Computed values

* Ca3SrTa2O9 (space group P-3m1): MS1 electron effective mass m* 0.64 m₀
* CoCuAl3 (space group #107): r2SCAN meta-GGA (remark: doubtful: a missing or small moment may come from starting with too little spin, or none) atomic volume 12.8 Å³ per atom
* La2Cu2O5 (space group #55), -1.2% equibiaxial strain in (001): HSE06 hybrid DFT atomic volume 12.2 Å³ per atom [expt.: unstrained La2Cu2O5 (Pbam): volume 12.44 Å³/atom (10 K, diffraction)]
* Mn5Ga2Ge (space group #119), +2% equibiaxial strain in (001): HSE12s (remark: not the ground state) theoretical electronic band gap 0.00 eV
* AgCo4Ni3 (space group #156), -2.25% equibiaxial strain in (0001): BEEF-vdW D(E) averaged from about 0.2 eV below to about 0.2 eV above E_F 1.074 states/eV per atom, near-E_F spin polarization -71.07 %, maximum local spin moment 1.726 μ_B, total energy per atom referenced to zero strain 15.89 meV per atom, average in-plane stress (σ_xx + σ_yy)/2 (tensile > 0) -9.863 GPa
* WC-type NbN, shear strain of +2.25% between the [1-100] and [0001] directions: HSE12 theoretical electronic band gap 0.00 eV [expt.: unstrained NbN (phase not stated): band gap 0 eV (a metal, no gap)]
* HfRu3C (space group #221), +1.6% equibiaxial strain in (110): OFR2 atomic volume 13.6 Å³ per atom
* ZnCl2, two-dimensional crystal, -0.75% in-plane biaxial strain: HSEsol theoretical minimum vertical band gap 6.235 eV
* LuCrB4 (space group #65): OFR2 D(E) averaged from about 0.4 eV below to about 0.4 eV above E_F 0.216 states/eV per atom
* Rh2GaAs (space group #26): r2SCAN meta-GGA theoretical electronic band gap 0.00 eV
* CaMg5Se6 (space group C2/m), +1.6% biaxial strain in the (100) plane, other dimensions held: WC electron effective mass m* 0.34 m₀
* Hf5C4O (space group R-3m), -1% uniaxial strain along [11-20]: r2SCAN meta-GGA cell length c 40.02 Å, ρ_calc 12.87 g cm⁻³, mean distance to the closest neighbouring atom 2.263 Å, d_min(Hf–first shell) 2.207 Å, d_max from Hf to its first coordination shell 2.387 Å, mean transverse strain ε_trans 0.208 %